With DFT (r2SCAN), we obtain for NbCuSi2 (P4/nmm) an average volume per atom of 14.0 A^3/atom.
Calculations on LaCu2O4 (I4_1/a) with DFT (r2SCAN) yield an average volume per atom of 12.0 A^3/atom.
With hybrid DFT (HSE06), we obtain for Ag3F8 (P-1) an average volume per atom of 15.6 A^3/atom. In the lab, Ag3F8 (P21/c) shows a volume of 13.71 Å³/atom (diffraction).
With r²SCAN+rVV10, we obtain for CaCo3Cu2As3 (Cmcm) an average volume per atom of 14.9 A^3/atom.
Calculations on NaSi2As2 (C2/m) with DFT (r2SCAN) yield an average volume per atom of 22.8 A^3/atom.
Calculations on TiFeCo2 (Pm-3m) with DFT (r2SCAN) yield an average volume per atom of 12.4 A^3/atom.
With DFT (r2SCAN), we obtain for BaMg2Cu2Sn2 (R-3m) an average volume per atom of 23.7 A^3/atom.
Calculations on CuAgZn2 (I4/mmm) with DFT (r2SCAN) yield an average volume per atom of 14.0 A^3/atom.
Calculations on NaSi2N3 (Cmc2_1) with r²SCAN+rVV10 yield an average volume per atom of 10.5 A^3/atom. In the lab, it shows a volume of 10.59 Å³/atom (293 K, diffraction).
Calculations on MgBe2H6 (F222) with DFT (r2SCAN) yield an average volume per atom of 12.0 A^3/atom.
With r²SCAN+rVV10, we obtain for Tl5V2Cl9 (F222) an average volume per atom of 27.1 A^3/atom.
Calculations on Ca2PbIrO6 (P2_1) with DFT (r2SCAN) yield an average volume per atom of 13.3 A^3/atom.
Calculations on Na2Pb2S3 (C2/c) with r²SCAN+rVV10 yield an average volume per atom of 26.6 A^3/atom.
Calculations on K3AgCoO4 (C2) with DFT (r2SCAN) yield an average volume per atom of 21.6 A^3/atom.
With r²SCAN+U, we obtain for K2FeF5 (P4/mmm) an average volume per atom of 17.3 A^3/atom. Experiment gives K2FeF5 (C2/m) a volume of 15.10 Å³/atom (296 K, diffraction).
With r²SCAN+U, we obtain for Rb2Co2O5 (C2) an average volume per atom of 17.1 A^3/atom.